Computed values

* AgBr2 (C2/m), wavelength: 633, thickness: 10: DFT (r2SCAN) yellowness b* 13, chroma C* 13, share of sunlight that a flat surface absorbs 60 %, transmittance of daylight through a film 10 nm thick 74 %, width of the hyperbolic range of photon energy 1.36 eV, contrast of the reflectance between polarisations at 633 nm 51 points
* K9Ca3Rh4Si4 (P4/nmm): DFT (r2SCAN) width of the clear window above the lowest plasmon 0.00 eV, width of the hyperbolic range of photon energy 0.00 eV, chroma C* 20, lightness L* 74, redness a* -3, yellowness b* 20
* Zr3Ni16Ru4P6 (R3m): DFT (r2SCAN) volume 12.3 Å³/atom
* Cs2TeSe4 (Cmcm): r2SCAN+rVV10 formation energy -0.78 eV/atom
* K2YScO4 (P2/c): hybrid DFT (HSE06) calculated least direct gap 5.45 eV
* antimony pentachloride (P63/mmc): r2SCAN+rVV10 density 2.70 g/cm³, energy above competing phases 30 meV/atom, cohesive energy 2.44 eV/atom
* KBe2(BO3)F2 (R32): hybrid DFT (HSE06) calculated band gap 8.14 eV; vs experimental value: optical gap = 8.43 eV (UV absorption edge)
* Ti2SnSb3 (Fmm2): r2SCAN, from the optical spectrum plasma energy of the free electrons 3.32 eV
* rock-salt barium sulfide (Fm-3m): r2SCAN+rVV10 with independent particles and HSE06's gap electronic permittivity by independent particles 4.40, Abbe number 14.2, spread of the onset of absorption between polarisations 0.00 eV, limiting solar efficiency of a film 500 nm thick 2.4 %, absorption coefficient at 589 nm 0.00 per μm; vs experimental value: electronic permittivity = 4.64 (rock-salt)
* Ni3ZnInS2 (R-3m): DFT (r2SCAN) resistivity at 300 K of a square wire 8 nm wide in r2SCAN 32.5 μΩ cm
* Zr2TiMoGe2 (Immm): anisotropic Eliashberg theory in PBEsol superconducting temperature by anisotropic Eliashberg theory 0.0 K
* LuSnGe (Cmcm): phonons alone in PBEsol, at 300 K mean free path of electrons at 300 K 9.6 nm